Simulation summary

## Nb2B2C (space group P-3m1)
DFT-r2SCAN results
K0: 303 GPa

## tetragonal CdMg2Te3 (space group P4_2/mmc)
DFT-r2SCAN results
K0: 30 GPa

## monoclinic Mg3O5W (space group C2/m)
r2SCAN+U results
K0: 127 GPa

## tetragonal Al5GaSc2 (space group I4/mmm)
DFT-r2SCAN results
K0: 94 GPa

## monoclinic CdHg2S3SeZn (space group Cm)
r2SCAN+rVV10 results
K0: 64 GPa

## Cs2KCuSiTe4 (space group P212121)
DFT-r2SCAN results
K0: 15 GPa

## cubic Cs2F6KTl (space group Fm-3m)
r2SCAN+rVV10 results
K0: 39 GPa

## monoclinic Ni5O8Si (space group C2/m)
r2SCAN+U results
K0: 195 GPa

## rhombohedral Cd2HfNbO6 (space group R-3)
DFT-r2SCAN results
K0: 101 GPa

## CO2 (space group Pa-3)
r2SCAN+rVV10 results
K0: 13 GPa
expt.: bulk modulus = 6.35 GPa (150 K, adiabatic)

## CuPdO3 (space group C2/m)
r2SCAN+U results
K0: 189 GPa

## rhombohedral Co3PtSi4 (space group R3)
DFT-r2SCAN results
K0: 235 GPa

## beta-BiFeO3 (space group Pnma)
r2SCAN+U results
K0: 181 GPa
expt.: BiFeO3 (R3c): bulk modulus = 100 GPa (powder, synchrotron XRD in a diamond anvil cell at room temperature)

## orthorhombic AgInMg2S4 (space group Cmmm)
r2SCAN+rVV10 results
K0: 83 GPa

## tetragonal Br4Ca5Sn (space group I4/m)
DFT-r2SCAN results
K0: 27 GPa

## tetragonal As2Be5Se3Zn (space group I-4m2)
r2SCAN+rVV10 results
K0: 81 GPa

## RaSr2PbTe4 (space group Cmmm)
r2SCAN+rVV10 results
K0: 37 GPa

## Ti2Rh6B (space group Fm-3m)
DFT-r2SCAN results
K0: 251 GPa

## tetragonal AlCuFe4S8 (space group P-4)
DFT-r2SCAN results
K0: 44 GPa

## full-Heusler Fe2HfSi
DFT-r2SCAN results
K0: 230 GPa

## rhombohedral Cu2P6S7Y14 (space group R-3m)
DFT-r2SCAN results
K0: 91 GPa

## Ti2CuC (space group P63/mmc)
DFT-r2SCAN results
K0: 143 GPa

## monoclinic BO5ScTi (space group Cc)
DFT-r2SCAN results
K0: 177 GPa

## Ge4Si5O18 (space group C2)
DFT-r2SCAN results
K0: 41 GPa